Li3P2Sc [Ia-3], spin-unpolarized by r2SCAN -> volumetric mass density 1.95 g/cm^3
InN4TaZr [Pnma] by r2SCAN -> volumetric mass density 8.73 g/cm^3, cohesive energy of the solid 5.98 eV/atom
FeS5Y2 [P21] by r2SCAN+rVV10 -> ΔH_f -1.57 eV/atom
BaNiO4Ti [I4/mmm] by r2SCAN+U -> volumetric mass density 5.81 g/cm^3, energy relative to competing phases 177 meV atom⁻¹
Al3MnTi4 [P4/mmm] by r2SCAN -> atomic volume 16.2 A^3/atom
Bi4Mg3Pd3 [R3m], spin-unpolarized by r2SCAN+rVV10 -> atomic volume 23.6 A^3/atom
FeO4Zn3 [P21] by r2SCAN+U -> volumetric mass density 5.49 g/cm^3, energy relative to competing phases 19 meV atom⁻¹
Cu2AgP2 [R-3m] by r2SCAN+rVV10 -> atomic volume 15.8 A^3/atom
AlN [P42/mnm] by r2SCAN -> computed minimum direct energy gap 4.48 eV; vs experiment: AlN (F-43m): smallest direct gap 5.93 eV (film, spectroscopic ellipsometry)
Al4Si3 [P-4m2] by r2SCAN -> atomic volume 17.4 A^3/atom
CuO2V [C2/m] by r2SCAN+U -> atomic volume 11.3 A^3/atom
MgMn2O2P2Sr2(01-14) surface [P-3m1] by r2SCAN -> γ_surf 0.78 J/m2
FeMn2NbZnZr [C2/m] by r2SCAN -> largest atomic magnetic moment 3.16 μ_B, magnetisation μ_0M 0.00 T, Fermi-level spin polarization magnitude 0.00 %, energy by which FM order is favored over the best competing order -70.9 meV per magnetic atom
FeP3Ru [Pnma] by r2SCAN+rVV10 -> largest atomic magnetic moment 0.89 μ_B, magnetisation μ_0M 0.00 T, Fermi-level spin polarization magnitude 0.00 %, energy by which FM order is favored over the best competing order -29 meV per magnetic atom
CsFeMoO5 [P21], double counting: following, kelvin: 600 by r2SCAN+DMFT at 600 K -> magnetic-ion contribution to the states at the poorer edge of the DMFT gap (0 if there is no gap or a wide band sets it) 4 %
rhombohedral tetraaluminium tricarbide by diffusion Monte Carlo on cohesion (with LDA's fixed nodes, against r2SCAN) -> DMC correction to the cohesive energy -0.01 eV/atom
O4SrZn3 [Pmn21] by r2SCAN -> net magnetization 0.00 Bohr magnetons per atom
spinel cadmium selenochromite by r2SCAN+rVV10 -> ΔH_f -0.83 eV/atom
MoOCl3 (molybdenum trichloride oxide) [P-421m], double counting: following, bands: pbesol, kelvin: 600 by PBEsol+DMFT at 600 K -> magnetic-ion share of the DOS at whichever edge of that gap has the smaller share 64 %
NaV3O6 [P-6] by HSE06 -> computed bandgap 0.00 eV
Be4LiP3(011) surface [Cm] by r2SCAN -> γ_surf 0.57 J/m2
rhombohedral antimony(III) selenide [R-3m], spin-unpolarized by r2SCAN+rVV10 -> ΔH_f -0.27 eV/atom; vs experiment: Sb2Se3 (Pnma): formation enthalpy -128 kJ/mol (at 298.15 K, by direct synthesis calorimetry)
Co2O6Ta [P42/mnm], double counting: following, bands: pbesol, kelvin: 600 by PBEsol+DMFT at 600 K, paramagnetic -> band gap of the paramagnetic state from DMFT 0.0 eV, ratio of the DMFT effective mass to the band mass 1.77, linear specific-heat coefficient γ (DMFT, per f.u.) 37.1 mJ/(mol K²), maximum persistent local magnetic moment along one axis in the paramagnetic state (DMFT) 0.49 μ_B, maximum root-mean-square z component of the instantaneous local moment in DMFT 1.35 μ_B
Al2O5Ta [P21/c] by r2SCAN -> atomic volume 9.9 A^3/atom
BeOsSi(001) surface [Pnma] by r2SCAN -> γ_surf 2.31 J/m2
ZnInPTe [P3m1] by r2SCAN+rVV10 -> ΔH_f -0.43 eV/atom
NiCr2ZrO6 [Pna21] by r2SCAN+U -> ΔH_f -2.46 eV/atom
KBa2BiFe4O10 [P63mc] by r2SCAN -> largest atomic magnetic moment 3.67 μ_B, magnetisation μ_0M 0.00 T, energy by which FM order is favored over the best competing order -466 meV per magnetic atom
Cu3O5Ru [P-1] by r2SCAN -> atomic volume 11.6 A^3/atom
InMgN3Zr [Pm] by r2SCAN -> volumetric mass density 5.88 g/cm^3, energy relative to competing phases 93 meV atom⁻¹, cohesive energy of the solid 5.04 eV/atom
PbTiO3 [P2/c] by r2SCAN -> ΔH_f -2.49 eV/atom; vs experiment: PbTiO3 (macedonite, P4mm): formation enthalpy -1198.7 kJ/mol (298.15 K)
F7Sr2Y [P63/mmc] by r2SCAN -> net magnetization 0.00 Bohr magnetons per atom